DFT results

| Crystal | Space group | Case | Theory | Remark | Result | measured |
|---|---|---|---|---|---|---|
| TaCoAl5 | P4/mmm, No. 123 | Cu_Co defect, substituted fraction x = 1/4 | r2SCAN+rVV10 | - | substitutional energy 1.2 eV | - |
| GaAl3As4 | P3m1, No. 156 | neutral V_As defect (site 4 of 8), pure-element reservoirs, 64-atom supercell | BEEF-vdW | doubtful: it includes the strain energy of another functional's geometry | formation energy 3.4 eV | - |
| Ti2TaRu3 | Cmmm, No. 65 | (010) surface plane, 19.5 Å slab | r²SCAN | - | mean NN distance 2.639 Å; film thickness measured between the outermost atomic centers 17.76 Å; smallest interatomic separation 2.532 Å | - |
| Ag3Bi3ZrS8 | R-3m, No. 166 | - | GGA-PBEsol | - | atomic volume 22 Å^3/atom | - |
| ZrS2I2 | C2/m, No. 12 | two-dimensional structure, 2 monolayers | rVV10 | - | electron affinity 4.8 eV | - |
| α′-gallium(III) sulfide | Cc, No. 9 | Mn_Ga defect (site 1 of 2), substituted fraction x = 1/24 | r²SCAN | - | total spin magnetic moment of the cell 4 μB; maximum site-projected spin moment 3.980 μB | - |
| YIr2B2 | Fddd, No. 70 | - | r²SCAN | - | atomic volume 15 Å^3/atom | volume 14.40 Å³/atom (diffraction) |
| BaHf2O5 | C2/m | As substituting for O (site 3 of 8), 1 in 30 | GGA-PBEsol | - | total spin magnetic moment of the cell 1 μB; maximum site-projected spin moment 0.376 μB | - |
| Al3PAsSb | P3m1, No. 156 | Se_As defect (site 1 of 2), substituted fraction x = 1/8 | r²SCAN | - | cell length a 4.089 Å; cell length c 19.99 Å; mean dopant–neighbour distance over the 4 closest atoms 2.570 Å; relative change in volume per atom 0.014 % | - |
| L10 MnPd | P4/mmm | Pb substituting for Mn, 1 in 16 | GGA-PBEsol | - | substitutional energy 0.2 eV | - |
| La6CSb2 | Fm-3m, No. 225 | (111) surface plane, 5.8 Å slab | HSE06 | - | theoretical energy band gap 0.0 eV | - |
| Te2Se | R3m | neutral Se-on-Te antisite (3-fold site), 48-atom cell, Te-rich | TM | doubtful: it includes the strain energy of another functional's geometry | formation energy -0.1 eV | - |